Computed values

Ni2CuSn [P4/mmm, tetragonal] was studied in LDA, where its density of states N(E) averaged over approximately E_F ± 0.4 eV equals 0.514 states/eV per atom. A Sb-on-Sn substitution (SbSn) in Sr4HgSn2 [R-3m, rhombohedral] (1 out of 8) was studied in PBEsol (remark: doubtful), where its total spin moment per cell equals 1 μB. Within PBEsol, a (110) film of Fe4Ge (about 9 Å thick) is found to have an electron work function of 4.41 eV. The neutral Sc vacancy (VSc) in ScAgZn2 [Fm-3m, cubic] (relative to the pure elements, supercell of 32 atoms) was studied in r2SCAN-L (remark: doubtful: it includes the strain energy of another functional's geometry), where its E_form equals 1.04 eV. Within r2SCAN, the (11-20) surface of TiRhZn [P-3m1, trigonal] (4.3 Å thick) (remark: doubtful: the average over energy may be far from the value at the Fermi level itself, and can even change the other way) is found to have a density of states N(E) averaged over approximately E_F ± 0.2 eV of 0.726 states/eV per atom. A two-dimensional (2D) nanosheet of Sb4STe5 [Cm, monoclinic] (3-layer-thick film) was studied in r2SCAN+D4 (remark: doubtful), where its CBM depth below vacuum equals 4.18 eV. Within GW (G0W0 from r2SCAN), a neutral Te-on-Se antisite (site 3 of 3) in Mg2Zn3Se3Te2 [Cm] (30-atom cell) is found to have a theoretical largest energy gap near the Fermi level of 2.734 eV and a theoretical ε(lowest unoccupied) − ε(highest occupied) of 2.734 eV. VRh [P4/mmm] was studied in HSE06, where its density of states N(E) averaged over approximately E_F ± 0.2 eV equals 0.800 states/eV per atom and its mean Fermi velocity ⟨v_F⟩ equals 5.802 10⁵ m/s. Within r2SCAN, a film with its surfaces parallel to the (010) planes of Ba5ZnIn2 (thickness ≈ 7 Å, indices referred to the ordered cell, Ca substituted for the outermost Ba) is found to have an electron work function of 2.76 eV. A neutral Te vacancy (6-fold site) in a sheet of ScTe3 (32-atom cell) was studied in LDA, where its density of states N(E) averaged over approximately E_F ± 0.4 eV equals 0.301 states/eV per atom. Within HISS, the (110) surface of Fe3Pt2Ni [P4/mmm] (5.6 Å film) is found to have a theoretical VBM–CBM gap of 0.00 eV. An In-on-Cu substitution (InCu) in stannite Cu2ZnSnSe4 (1 out of 10) was studied in N12 (remark: doubtful), where its substitution energy equals 0.49 eV. Within PET-OMat-S (machine-learned potential), Bi substituting for Sn in Pb5Sn2Se7 [P-1] (1 in 4) is found to have a substitution energy of 0.40 eV. Within HISS, a neutral La vacancy (15-fold site) in La3GaO [C2/m] (30-atom cell) is found to have a density of states N(E) averaged over approximately E_F ± 0.4 eV of 0.647 states/eV per atom. The neutral F vacancy (VF) in AcGaF6 [R-3m, rhombohedral] (supercell size: 24 atoms) was studied in r2SCAN, where its total spin moment per cell equals 1 μB and its highest spin moment of any atom equals 0.172 μB. Within EAM (force field), Mg4Ni2PdCu [C2/m, monoclinic] is found to have a volume per atom of 17.2 Å³ per atom. The (101) surface of Ta5Rh4Pd [P4/mmm, tetragonal] (5.6 Å thick) was studied in r2SCAN, where its surface formation energy equals 2.73 J/m². Within r2SCAN+D3(BJ), the (100) surface of HfTi2SiO8 [Cmm2, orthorhombic] (9.6 Å thick) is found to have a theoretical minimum direct band gap of 1.593 eV. A (001) film of GeO2 (about 10 Å thick, with S for the outermost O) was studied in HSE06, where its CBM depth below vacuum equals 4.85 eV. Within SCAN+rVV10, the (001) surface of Ta3WMo8 [Immm, orthorhombic] (4.8 Å thick) is found to have a theoretical VBM–CBM gap of 0.00 eV. The (101) surface of ZrRh5Al4 [P4/mmm, tetragonal] (8.7 Å thick) was studied in HISS, where its theoretical VBM–CBM gap equals 0.00 eV. Within r2SCAN+rVV10, the (001) surface of Mn3Si4 [I4/mmm, tetragonal] (9.2 Å thick) is found to have a net magnetic moment μ of 0.24 μB/atom. CdZn2SSe2 [I-4m2] was studied in LDA (remark: doubtful: it includes the strain energy of another functional's geometry), where its formation enthalpy equals -0.62 eV per atom. BaCu2SnS4 [P3_121, trigonal] was studied in HSE06, where its theoretical largest energy gap near the Fermi level equals 1.651 eV and its theoretical ε(lowest unoccupied) − ε(highest occupied) equals 1.651 eV. In experiments on BaCu2SnS4 (P3121), the band gap is 1.88 eV (UV-vis diffuse reflectance). Within PBEsol, a Ti-on-Mn substitution (TiMn) in zinc-blende MnN (1 out of 16) (remark: doubtful: the cells may differ in a second way, such as a distortion that only some of them made, so their differences needn't come from the stated change) is found to have an a-axis length of 4.205 Å, a doped-site bond distance d_avg, averaged over the 4 nearest neighbours of 1.905 Å and a volumetric strain based on volume per atom of -0.075 %. A neutral O interstitial (O_i) in Pb7SnS6Se2 [P-1, triclinic] (relative to the pure elements, supercell of 32 atoms) was studied in r2SCAN+rVV10, where its E_form equals -0.32 eV. Within r2SCAN+rVV10, benitoite-type BaSi4O9 is found to have a formation enthalpy of -3.15 eV per atom. Within PBEsol, a neutral B interstitial (B_i) in Ba2CaMg3 [P4/mmm, tetragonal] (supercell size: 24 atoms) is found to have a density of states N(E) averaged over approximately E_F ± 0.4 eV of 0.923 states/eV per atom. HfAuIn [F-43m, cubic] was studied in r2SCAN, where its theoretical largest energy gap near the Fermi level equals 0.505 eV and its theoretical ε(lowest unoccupied) − ε(highest occupied) equals 0.505 eV. La2RhAs2 [P6_3/mmc, hexagonal] was studied in PBEsol, where its density of states N(E) averaged over approximately E_F ± 0.4 eV equals 0.649 states/eV per atom. Within LDA, a sheet of In3GaSe4 [Pm] (1 layer) is found to have a conduction-band effective mass of 0.16 m0. Within GW (G0W0 from PBEsol), the (100) surface of Zn2AlNO2 [Cmc2_1, orthorhombic] (4.7 Å thick) is found to have a theoretical minimum direct band gap of 4.514 eV.